Computed values

crystal, symmetry, case, method, remark, result, experiment
InGaAlP3, Imm2, "(010)-oriented surface, 5.9 Å thick layer", r²SCAN+rVV10, doubtful: it includes the strain energy of another functional's geometry, surface energy 1.06 J/m2, -
W2MoSi6, C222, -, PET-OMAD-S+D3(BJ) (machine-learned potential), -, formation energy -0.57 eV/atom, -
Mg3Zn2O5, Immm, "(001)-oriented surface, 7.5 Å thick layer", rigid-ion Morse (force field), -, surface energy 2.00 J/m2, -
InGaZnO4, R3m, -, DFT-PBE, -, volume 12.1 Å³/atom, -
Y2Sc3N5, Immm, "C_N center (next to 4 Sc and 2 Y), 1 out of 15", DFT (r2SCAN), -, lattice constant a 3.300 Å; lattice constant b 4.709 Å; lattice constant c 16.56 Å; mean distance from the doped site to its 6 nearest neighbours 2.351 Å; change in volume per atom 0.821 %, -
Au2AlSn, P-6m2, -, SevenNet-0 (machine-learned potential), doubtful: it relaxed to a cell whose proportions differ from the given one's by over 8%, elastic constant C44 11.65 GPa, -
AuCuSn2, P-3m1, -, DFT-PBEsol, -, lattice constant a 4.226 Å; lattice constant c 5.257 Å; density 10.17 g/cm³; mean distance to the nearest neighbour 2.673 Å; shortest distance between two atoms 2.628 Å, "a = 4.26, c = 5.269 Å (single crystal, X-ray diffraction)"
Ge2C3Si3, P3m1, -, DFT-PBE, -, density of states within about 0.4 eV of the Fermi level 0.145 states/eV per atom, -